DFT results

| crystal | symmetry | system | method | remark | result | measured |
|---|---|---|---|---|---|---|
| Mn6InGa3Al2 | Cm | - | MS0 | - | density of states within about 0.4 eV of the Fermi level 0.432 states/eV per atom; spin polarisation near the Fermi level -34.24 %; largest spin moment on one atom 2.708 μB | - |
| W6Si3C2N | P2 | +1% (001) biaxial strain | r2SCAN | - | density of states within about 0.4 eV of the Fermi level 0.437 states/eV per atom | - |
| SrCr4Se8 | R-3m | collinear AFM, moments changing sign from one (10-10) plane to the next | r2SCAN | - | density of states within about 0.4 eV of the Fermi level 0.381 states/eV per atom; largest spin moment on one atom 2.932 μB; energy relative to the ferromagnetic start 40.16 meV per Cr atom; spin polarisation near the Fermi level -2.63 % | - |
| HfZrTi2Nb4Ge4 | Amm2 | at 16 GPa | LDA | - | density of states within about 0.4 eV of the Fermi level 0.504 states/eV per atom | - |
| SrBi4O6Br2 | I4/mmm | - | AM05 | - | density of states within about 0.4 eV of the Fermi level 0.163 states/eV per atom | - |
| AuGaF5 | P4/n | - | r2SCAN+D3(BJ) | doubtful: differences from other cells or methods may come from unequal k-meshes, smearings or other settings | density of states within about 0.4 eV of the Fermi level 0.138 states/eV per atom | - |
| K6Bi2SC4O16 | Fd-3 | - | PBEsol | - | density of states within about 0.4 eV of the Fermi level 0.197 states/eV per atom | - |
| SrFeN2 | Cmce | +1.5% (100) biaxial strain | vdW-DF-cx | - | density of states within about 0.4 eV of the Fermi level 0.619 states/eV per atom | - |
| Cd5S2Se2Te | P-1 | - | LDA | - | density of states within about 0.4 eV of the Fermi level 0.206 states/eV per atom | - |
| Mo2As2P | Imm2 | Imm2-ordered, unlike-pair fraction 10% | HSE06 | - | density of states within about 0.4 eV of the Fermi level 0.207 states/eV per atom | - |
| HfRuSi | Pnma | - | PBEsol | - | density of states within about 0.4 eV of the Fermi level 0.460 states/eV per atom | - |
| Fe3B | Pnma | (010)-plane biaxial strain: +2%, cell clamped out of plane | HSE06 | - | density of states within about 0.4 eV of the Fermi level 0.282 states/eV per atom; spin polarisation near the Fermi level -26.93 %; largest spin moment on one atom 2.975 μB | - |
| Nb10Si7 | P-31m | - | HSE06 | - | density of states within about 0.4 eV of the Fermi level 0.376 states/eV per atom; shear modulus (Hill average) 118.0 GPa; Young's modulus (Hill average) 297.3 GPa; elastic constant C11 394.2 GPa; elastic constant C12 125.4 GPa; elastic constant C13 108.9 GPa | - |
| Mo3AsP2 | R32 | R32-ordered, unlike-pair fraction 42% | r2SCAN | - | density of states within about 0.4 eV of the Fermi level 0.407 states/eV per atom; energy relative to the R32 order with 67% unlike pairs -11.27 meV/atom | - |
| Hf4Pd7Ge6 | Im-3m | at 2.5 GPa | optB88-vdW | - | density of states within about 0.4 eV of the Fermi level 0.643 states/eV per atom | - |
| TiNb2AlC2 | P63/mmc | - | r2SCAN | - | density of states within about 0.4 eV of the Fermi level 0.289 states/eV per atom | - |
| FeCoRuGe | P3m1 | P3m1 order with 67% unlike pairs | PBEsol | - | density of states within about 0.4 eV of the Fermi level 0.862 states/eV per atom; spin polarisation near the Fermi level -40.86 %; largest spin moment on one atom 2.893 μB; energy relative to the P3m1 order with 33% unlike pairs 0.722 meV/atom | - |
| Hf2NiCu3AlGa | P3m1 | +0.75% biaxial strain in the (0001) plane | vdW-DF-C09 | - | density of states within about 0.4 eV of the Fermi level 0.425 states/eV per atom | - |
| ZrTi6C2N5 | Cm | - | LDA | - | density of states within about 0.4 eV of the Fermi level 0.345 states/eV per atom | - |
| Cu2CoGaSe4 | Fmm2 | spins parallel | vdW-DF2 | - | density of states within about 0.4 eV of the Fermi level 0.480 states/eV per atom; spin polarisation near the Fermi level 8.93 %; largest spin moment on one atom 1.754 μB | - |
| HfZrTi2V2Ru2 | P-4m2 | - | LDA | - | density of states within about 0.4 eV of the Fermi level 1.130 states/eV per atom; largest spin moment on one atom 1.613 μB | - |
| pyrochlore Y2Ru2O7 | - | - | PBEsol | - | density of states within about 0.4 eV of the Fermi level 0.702 states/eV per atom; spin polarisation near the Fermi level -12.57 %; largest spin moment on one atom 0.277 μB | ordered moment 1.36 μB (cubic pyrochlore, for Ru, neutron powder diffraction) |
| Ca2PdPt5Al4 | Cmmm | - | vdW-DF-cx | doubtful | density of states within about 0.4 eV of the Fermi level 0.261 states/eV per atom | - |
| Ga2SbP2As | Pmm2 | - | PBEsol | - | density of states within about 0.4 eV of the Fermi level 0.424 states/eV per atom | - |